CuHg2BS4 (I-4), ε = +1.5% along [100], all other strain components zero by PET-OMat-S (machine-learned potential) => softest optical mode frequency at q = 0 (negative if unstable) 35.37 cm^-1
Nb5MoCN5 (P3m1) by DFT (r2SCAN) => cell volume per atom 10.8 Å³ per atom
MgMn2O8 (P-3m1) by optB86b-vdW+U (remark: without LO-TO splitting) => highest phonon wavenumber at q = 0 (without LO–TO splitting) 1005 cm^-1
MnP-type WP (Pnma), -2% axial strain in the [100] direction by DFT (LDA) => DOS within ~0.2 eV of E_F 0.408 states/eV per atom
NaAgGa2S2Te2 (C2) by DFT-PBEsol => calculated energy band gap 1.20 eV
BaAgGa (P4/nmm) by PET-OMat-S (machine-learned potential) => cell volume per atom 29.7 Å³ per atom
InGa5Sb6 (R3), (0001)-plane biaxial strain: +1% by DFT (LDA) => strain energy 2.146 meV/atom, mean in-plane normal stress in the tension-positive convention 1.191 GPa
Rb3Al2GaBi3H3 (R3) by DFT (r2SCAN) => cell volume per atom 28.1 Å³ per atom
Mg3Hg4S5Se2 (R3m) by DFT-PBEsol => softest optical mode frequency at q = 0 (negative if unstable) 16.95 cm^-1, average κ_L at room temperature 2.083 W m⁻¹ K⁻¹, κ_ph(300 K) perpendicular to the c axis 2.636 W m⁻¹ K⁻¹, direction-averaged lattice contribution to the thermal conductivity at room temperature with every element isotopically pure 2.119 W m⁻¹ K⁻¹
Sn7C (P-43m), under +4.5% shear between [001] and [110] by DFT-PBEsol => softest optical mode frequency at q = 0 (negative if unstable) 33.45 cm^-1
Hf2ZnGa (Amm2) by DFT (r2SCAN) => DOS within ~0.2 eV of E_F 0.633 states/eV per atom, mean carrier speed at the Fermi energy 4.751 10⁵ m/s, unscreened plasma energy averaged over polarisation directions 4.901 eV, bulk resistivity × MFP, directional mean 11.26 10⁻¹⁶ Ω m²
Sr2HfO4 (Pbam) by optB88-vdW => calculated energy band gap 3.47 eV
K2YBiSe4 (P2/m) by PET-OMat-S (machine-learned potential) => isotropic shear modulus μ (Hill approximation) 20.97 GPa, modulus of elasticity (Hill average) 52.04 GPa, highest Γ-point phonon frequency of the simulation cell 183.1 cm^-1, Voigt-Reuss-Hill Poisson ratio ν_VRH 0.241, longitudinal acoustic velocity (polycrystalline average) 3.613 km s⁻¹, transverse wave speed c_T in a polycrystalline solid 2.110 km s⁻¹
Mg2Cd5Se2Te5 (R3m) by B1WC => calculated lowest direct band-gap energy E_dir 1.288 eV
rocksalt ZnO by DFT-PBEsol => length of lattice vector a 4.274 Å, calculated density 6.923 g/cc, average nearest-neighbor distance 2.137 Å, average distance between Zn and its 6 nearest neighbours 2.137 Å; vs experimental value: a = 4.27 Å (rock salt, 298 K, high-pressure phase, extrapolated to zero pressure, high-pressure X-ray diffraction), density 6.91 g/cm³ (rock salt)
La3YO4F4 (I4mm) by DFT (r2SCAN) => ⟨ε_∞⟩ 3.350, mean long-wavelength refractive index 1.830, refractive index difference n_e − n_o -0.113
MoAu (Cmme) by DFT-PBEsol => cell volume per atom 16.2 Å³ per atom
RhCuAl6 (Fm-3m) by DFT (LDA) (remark: doubtful) => DOS within ~0.2 eV of E_F 0.379 states/eV per atom
Mg2ZnCdSe4 (Cm), +3% biaxial strain in the (010) plane, other dimensions held by PET-OMAD-S+D3(BJ) (machine-learned potential) => strain energy 16.32 meV/atom, mean in-plane normal stress in the tension-positive convention 3.300 GPa
alpha-SnS by DFT-PBEsol => cell volume per atom 23.5 Å³ per atom; vs experimental value: volume 24.31 Å³/atom (diffraction)
Pb2AlTaO6 (P4/mmm) by DFT (r2SCAN) => cell volume per atom 12.2 Å³ per atom
rhombohedral LaFeO3, (0001)-plane biaxial strain: -1.2% by vdW-DF-C09 => DOS within ~0.2 eV of E_F 0.647 states/eV per atom, spin polarisation in the vicinity of the Fermi level -53.36 %, largest local spin magnetic moment μ_spin 2.898 μB; vs experimental value: unstrained LaFeO3 (Pnma): ordered moment 4.4 μB (for Fe, 110 K, neutron powder diffraction)
HfTaNi6 (P-6m2) by DFT (r2SCAN) => ab-plane electron-phonon resistivity at room temperature 32.27 μΩ-cm, phonon-limited resistivity along the c axis at room temperature 15.83 μΩ-cm, dimensionless electron–phonon coupling λ_el-ph 0.189, mean free path l_e of conduction electrons at room temperature 11.65 nm
L12 CrPt3 by DFT (LDA) => softest optical mode frequency at q = 0 (negative if unstable) 124.6 cm^-1